First-principles data

According to r²SCAN, tetragonal V3Mo5 (P4/mmm) (-0.5% (001) biaxial strain) has a unit cell dimension a of 3.068 Å, a c-axis length of 12.36 Å, a mass density of 9.026 g/cc, a mean nearest-neighbour distance of 2.658 Å, a shortest V–neighbor distance in the first coordination shell of 2.649 Å and a maximum distance from V to its first-shell neighbors of 2.666 Å.
According to r²SCAN, rhombohedral InCu2Sn4 (R-3m) has a unit cell dimension a of 4.468 Å, a c-axis length of 27.89 Å, a mass density of 7.405 g/cc, a mean nearest-neighbour distance of 2.753 Å, a shortest In–neighbor distance in the first coordination shell of 2.789 Å and a maximum distance from In to its first-shell neighbors of 3.112 Å.
According to rVV10, trigonal Sn2NiF6 (P-3) has a unit cell dimension a of 5.852 Å, a c-axis length of 4.148 Å, a mass density of 5.536 g/cc and a mean nearest-neighbour distance of 2.150 Å.
At the r²SCAN level, tetragonal MoRh3Al2 (P4/mmm) shows a unit cell dimension a of 2.868 Å, a c-axis length of 9.938 Å, a mass density of 9.318 g/cc and a mean nearest-neighbour distance of 2.585 Å.
According to r²SCAN, corundum-type Ti2O3 (R-3c) has a unit cell dimension a of 5.095 Å, a c-axis length of 13.77 Å, a mass density of 4.628 g/cc and a mean nearest-neighbour distance of 2.013 Å. Experiment gives it a = 5.172, c = 13.68 Å and a density of 4.56 g/cm³.
At the r²SCAN level, trigonal In2GaN3 (P3m1) shows a unit cell dimension a of 3.415 Å, a c-axis length of 8.423 Å, a mass density of 6.663 g/cc and a mean nearest-neighbour distance of 2.047 Å.
According to r²SCAN, orthorhombic ordered AlAs0.75Sb0.25 (Pmm2) (+0.5% (001) biaxial strain) has a unit cell dimension a of 4.123 Å, a lattice constant b of 8.255 Å, a c-axis length of 5.768 Å, a mass density of 3.844 g/cc, a mean nearest-neighbour distance of 2.491 Å and a shortest Al–neighbor distance in the first coordination shell of 2.455 Å.
According to HSE06, orthorhombic SrCaZnAs2 (Cmc21) (+1.6% (100) biaxial strain) has a unit cell dimension a of 4.250 Å, a lattice constant b of 16.93 Å, a c-axis length of 7.201 Å, a mass density of 4.395 g/cc, a mean nearest-neighbour distance of 2.768 Å and a shortest As–neighbor distance in the first coordination shell of 2.539 Å.
According to HSE06, Ca8N4Se (F-43m) has a unit cell dimension a of 10.62 Å, a mass density of 2.524 g/cc, a mean nearest-neighbour distance of 2.481 Å and an average distance between Ca and its 3 nearest neighbours of 2.466 Å.
At the r²SCAN level, cubic MnIrCoGe (F-43m) (at 12 gigapascals) shows a unit cell dimension a of 5.827 Å, a mass density of 12.71 g/cc and a mean nearest-neighbour distance of 2.523 Å.
At the HSE06 level, rhombohedral CdIn4P4Se (R3m) shows a unit cell dimension a of 4.193 Å, a c-axis length of 51.79 Å, a mass density of 4.893 g/cc, a mean nearest-neighbour distance of 2.554 Å, a shortest P–neighbor distance in the first coordination shell of 2.516 Å and a maximum distance from P to its first-shell neighbors of 2.577 Å.
At the r²SCAN level, MnPdNi2 (P4/mmm) shows a unit cell dimension a of 3.690 Å, a c-axis length of 3.663 Å, a mass density of 9.277 g/cc and a mean nearest-neighbour distance of 2.600 Å.
According to r²SCAN, trigonal B4N3As (P3m1) (-1.2% (0001) biaxial strain) has a unit cell dimension a of 2.704 Å, a mass density of 4.492 g/cc and a mean nearest-neighbour distance of 1.614 Å.
According to r²SCAN, tetragonal MgScNO (P4/mmm) (at 3 gigapascals) has a unit cell dimension a of 3.099 Å, a c-axis length of 4.348 Å, a mass density of 3.946 g/cc, a mean nearest-neighbour distance of 2.174 Å, a shortest Mg–neighbor distance in the first coordination shell of 2.174 Å and a maximum distance from Mg to its first-shell neighbors of 2.192 Å.
According to r²SCAN, tetragonal Ti2Mo (I4/mmm) has a unit cell dimension a of 3.216 Å, a c-axis length of 9.539 Å, a mass density of 6.454 g/cc and a mean nearest-neighbour distance of 2.693 Å.
According to r²SCAN, hexagonal ZrO has a unit cell dimension a of 5.286 Å, a c-axis length of 3.191 Å, a mass density of 6.918 g/cc, a mean nearest-neighbour distance of 2.184 Å and an average distance between Zr and its 3 nearest neighbours of 2.224 Å.
At the HSE06 level, CsAgHgSe2 (I-4m2) shows a unit cell dimension a of 4.470 Å, a c-axis length of 14.94 Å, a mass density of 6.667 g/cc, a mean nearest-neighbour distance of 2.971 Å and an average distance between Hg and its 8 nearest neighbours of 2.962 Å.
According to r²SCAN, monoclinic Ba2CaNbO6 (C2/m) (ε_[100] = -1.5%, uniaxial) has a unit cell dimension a of 10.25 Å, a lattice constant b of 6.012 Å, a c-axis length of 6.024 Å, a mass density of 5.479 g/cc, a mean nearest-neighbour distance of 2.165 Å and a shortest Nb–neighbor distance in the first coordination shell of 1.982 Å.
At the r²SCAN level, GaAl3N4 (P3m1) (+1.5% uniaxial strain along [0001]) shows a unit cell dimension a of 3.117 Å, a c-axis length of 10.22 Å, a mass density of 3.990 g/cc, a mean nearest-neighbour distance of 1.904 Å, a shortest Al–neighbor distance in the first coordination shell of 1.897 Å and a maximum distance from Al to its first-shell neighbors of 1.911 Å.
According to r²SCAN, rhombohedral GaN (R3m) (-0.8% (0001) biaxial strain) has a unit cell dimension a of 3.156 Å, a c-axis length of 39.06 Å, a mass density of 6.190 g/cc, a mean nearest-neighbour distance of 1.937 Å, a shortest Ga–neighbor distance in the first coordination shell of 1.936 Å and a maximum distance from Ga to its first-shell neighbors of 1.948 Å. Experiment gives unstrained GaN (wurtzite, P63mc) a density of 6.095 g/cm³ (300 K).
At the r²SCAN level, rhombohedral AlBP2 (R3m) (ε_[0001] = +1%, uniaxial) shows a unit cell dimension a of 3.519 Å, a c-axis length of 18.01 Å, a mass density of 2.573 g/cc, a mean nearest-neighbour distance of 2.090 Å, a shortest Al–neighbor distance in the first coordination shell of 2.266 Å and a maximum distance from Al to its first-shell neighbors of 2.388 Å.
According to r²SCAN, rhombohedral ordered Ga0.5Al0.5P0.5Sb0.5 (R3m) has a unit cell dimension a of 4.098 Å, a c-axis length of 20.20 Å, a mass density of 4.230 g/cc and a mean nearest-neighbour distance of 2.444 Å.
At the r²SCAN level, tetragonal ZrGeO4 (I41/amd) shows a unit cell dimension a of 6.712 Å, a c-axis length of 6.275 Å, a mass density of 5.353 g/cc, a mean nearest-neighbour distance of 1.807 Å and an average distance between Zr and its 8 nearest neighbours of 2.217 Å. As measured, it has a = 6.694, c = 6.265 Å (powder, X-ray diffraction).
According to r²SCAN, orthorhombic ordered Nb0.5Ta0.5Mo2 (Cmmm) has a unit cell dimension a of 4.510 Å, a lattice constant b of 9.634 Å, a c-axis length of 4.511 Å, a mass density of 11.14 g/cc, a mean nearest-neighbour distance of 2.746 Å and a shortest Mo–neighbor distance in the first coordination shell of 2.722 Å.